DFT results

PBE gives inverse spinel MgGa2O4 in Imma a computed largest energy gap near the Fermi level of 2.696 eV and a computed energy separation between the highest filled and lowest empty states of 2.696 eV.
PBEsol predicts that AlNiF5 in No. 12 has a computed largest energy gap near the Fermi level of 2.594 eV.
PBEsol gives rock-salt MgS in Fm-3m a computed largest energy gap near the Fermi level of 2.735 eV and a computed energy separation between the highest filled and lowest empty states of 2.735 eV.
r2SCAN+D3(BJ)-ATM predicts that neutral V_{O} (site 1 of 3) in CaSO4 in No. 31 (supercell size: 24 atoms) has a computed largest energy gap near the Fermi level of 5.911 eV and a computed energy separation between the highest filled and lowest empty states of 5.911 eV.
HSE06@PBE predicts that a neutral O vacancy (4-fold site) in LiBO2 in P21/c (32-atom cell) has a computed largest energy gap near the Fermi level of 4.283 eV and a computed energy separation between the highest filled and lowest empty states of 4.283 eV. When undoped LiBO2 (P21/c) is measured, the optical gap is 7.56 eV (vacuum-UV transmission cutoff).
PW91 gives Pb5S4Te in No. 12 a computed largest energy gap near the Fermi level of 0.550 eV and a computed energy separation between the highest filled and lowest empty states of 0.550 eV.
GFN1-xTB (tight binding) predicts that Si9C8As in No. 8 (middle impurity pair) has a computed largest energy gap near the Fermi level of 1.517 eV and a computed energy separation between the highest filled and lowest empty states of 0.000 eV.
HSE03 predicts that Ti substituting for Sb (6-fold site) in a sheet of Bi2Sb2S3Te3 (1 in 4) (remark: doubtful) has a computed largest energy gap near the Fermi level of 1.034 eV and a total magnetic moment per cell of 1 μB.
GLLB-SC predicts that B3 ZnO has a computed largest energy gap near the Fermi level of 2.111 eV and a computed energy separation between the highest filled and lowest empty states of 2.111 eV. When ZnO (F-43m) is measured, the band gap is 3.27 eV (zinc blende).
HSE06 predicts that neutral V_{Te} (next to 1 Bi and 2 Sc) in a sheet of ScBiSeTe2 (supercell size: 20 atoms) (remark: doubtful) has a computed largest energy gap near the Fermi level of 0.644 eV.
PBEsol predicts that F substituting for O (site 16 of 16) in Ba3SrMo4O16 in P1 (1 in 32) has a computed largest energy gap near the Fermi level of 3.216 eV and a computed energy separation between the highest filled and lowest empty states of 0.389 eV.
LDA predicts that 2H-WTe2 in P63/mmc has a computed largest energy gap near the Fermi level of 0.817 eV and a computed energy separation between the highest filled and lowest empty states of 0.817 eV. Experimentally, WTe2 (Pmn21) has a band gap of 0.07 eV (nanostructure, 1 layer, micro-focus laser ARPES at 30-40 K).
HSE06@PBE gives NaTlO2 in R-3m a computed largest energy gap near the Fermi level of 1.778 eV and a computed energy separation between the highest filled and lowest empty states of 1.778 eV.
PBE0@PBE predicts that neutral V_{Se} in Cd4SSeTe2 in No. 160 (supercell size: 32 atoms) has a computed largest energy gap near the Fermi level of 1.660 eV and a computed energy separation between the highest filled and lowest empty states of 1.660 eV.
HSE06+D3(BJ) gives MgGeN2 in No. 156 (+1.6% biaxial strain in the (0001) plane, indexed on the ordered cell) a computed largest energy gap near the Fermi level of 1.242 eV and a computed energy separation between the highest filled and lowest empty states of 1.242 eV. Experiment gives MgGeN2 (Pna21) a band gap of 4.28 eV (film, optical transmittance).
HSE06 predicts that AlInN2 in No. 156 has a computed largest energy gap near the Fermi level of 1.313 eV and a computed energy separation between the highest filled and lowest empty states of 1.313 eV. As measured, Al0.5In0.5N (alloy, wurtzite, P63mc) has an optical gap of 2.56 eV (film, sputtered on sapphire, degenerate n-type 10^20-10^21 cm-3, Burstein-Moss shifted).